With SG4, we obtain for AlP in P42/mnm (remark: without LO-TO splitting) a highest zone-center phonon of 463 cm⁻¹.
Calculations on ordered SrS0.5Te0.5 in P4/mmm with vdW-DF-C09 (remark: without LO-TO splitting) yield a highest zone-center phonon of 178 cm⁻¹.
With DFT (PBEsol), we obtain for Na2ZnGeS3Te in Cm (on the lattice of Ag2ZnGeS3Te) (remark: without LO-TO splitting) a highest zone-center phonon of 399 cm⁻¹.
With MACE-MPA-0 (machine-learned potential), we obtain for GaGe2Sb in I-42d (at 6 GPa) (remark: without LO-TO splitting) a highest zone-center phonon of 293 cm⁻¹.
Calculations on WTiMo2Te8 in Pmm2 with r²SCAN+rVV10 (remark: without LO-TO splitting) yield a highest zone-center phonon of 287 cm⁻¹.
Calculations on B19 VPt (+1.6% uniaxial strain along [010]) with MACE-MPA-0 (machine-learned potential) (remark: without LO-TO splitting) yield a highest zone-center phonon of 213 cm⁻¹.
Calculations on SrIrRhO6 in P312 with DFT (PBEsol) (remark: without LO-TO splitting) yield a highest zone-center phonon of 662 cm⁻¹.
Calculations on HfTeSe in C2/m (-0.75% biaxial strain in the (100) plane) with rVV10 (remark: without LO-TO splitting) yield a highest zone-center phonon of 196 cm⁻¹.
With r2SCAN meta-GGA, we obtain for In2Al5As6Sb in R3m (remark: without LO-TO splitting) a highest zone-center phonon of 378 cm⁻¹.
Calculations on InBiO4 in Cmmm with vdW-DF3-opt1 (remark: without LO-TO splitting) yield a highest zone-center phonon of 647 cm⁻¹.
Calculations on WTaRh6 in P-6m2 with MACE-MPA-0 (machine-learned potential) (remark: without LO-TO splitting) yield a highest zone-center phonon of 244 cm⁻¹.
Calculations on Rh2PtSn in P4/mmm with r2SCAN meta-GGA (remark: without LO-TO splitting) yield a highest zone-center phonon of 215 cm⁻¹.
With PET-OMAD-S (machine-learned potential), we obtain for Pt3Cd2Cu in P-3m1 (remark: without LO-TO splitting) a highest zone-center phonon of 235 cm⁻¹.
Calculations on ordered Cd0.25Zn0.75Se0.25Te0.75 in Amm2 with Stillinger-Weber (force field) (remark: without LO-TO splitting) yield a highest zone-center phonon of 297 cm⁻¹.
With r²SCAN+D3(BJ), we obtain for ordered TiPtS1.5Se2.5 in Pm (+0.75% uniaxial strain along [001]) (remark: without LO-TO splitting) a highest zone-center phonon of 342 cm⁻¹.
Calculations on Sr3Al2As3P in C2 (-2.4% uniaxial strain along [100]) with PET-OMat-S (machine-learned potential) (remark: without LO-TO splitting) yield a highest zone-center phonon of 375 cm⁻¹.
Calculations on SiS2 in Pna21 (+0.75% biaxial strain in the (001) plane) with HISS (remark: without LO-TO splitting) yield a highest zone-center phonon of 599 cm⁻¹. When unstrained SiS2 (bulk chain structure of edge-sharing tetrahedra, Ibam) is measured, the highest zone-centre phonon is 630 cm⁻¹ (Raman).
Calculations on Sc2PN in P4/mmm with HSE12 (remark: without LO-TO splitting) yield a highest zone-center phonon of 453 cm⁻¹.
Calculations on MnVCo6Si4 in C2/m with r2SCAN meta-GGA (remark: without LO-TO splitting) yield a highest zone-center phonon of 376 cm⁻¹.
With DFT-LDA, we obtain for Y2CuIn in Fm-3m (remark: without LO-TO splitting) a highest zone-center phonon of 159 cm⁻¹.
Calculations on CuLuSe2 in P3m1 (on the lattice of CuGaSe2) with DFT (PBEsol) (remark: without LO-TO splitting) yield a highest zone-center phonon of 234 cm⁻¹.
Calculations on Ag4TiTe4 in I-42m (-4.5% biaxial strain in the (110) plane, other dimensions held) with DFT (PBEsol) (remark: without LO-TO splitting) yield a highest zone-center phonon of 279 cm⁻¹.
Calculations on LuTaS4 in C2/c with r2SCAN meta-GGA (remark: without LO-TO splitting) yield a highest zone-center phonon of 440 cm⁻¹.
With DFT (PBEsol), we obtain for ordered SrS0.2Se0.8 in I4/mmm (remark: without LO-TO splitting) a highest zone-center phonon of 230 cm⁻¹.